Simulation summary

At the PBE level, BaSrZrMnO<sub>6</sub> (Pmmm, #47) (remark: not the ground state) shows a total magnetic moment per atom of 0.30 Bohr magnetons per atom.
At the PBEsol level, wurtzite GaP(11-20) (P6<sub>3</sub>mc, #186) (7.7 Å film) shows a theoretical E<sub>g</sub>^dir of 1.817 eV. As measured, GaP (P63mc) has a band gap of 2.19 eV (nanostructure, film, 10 K, photoluminescence excitation).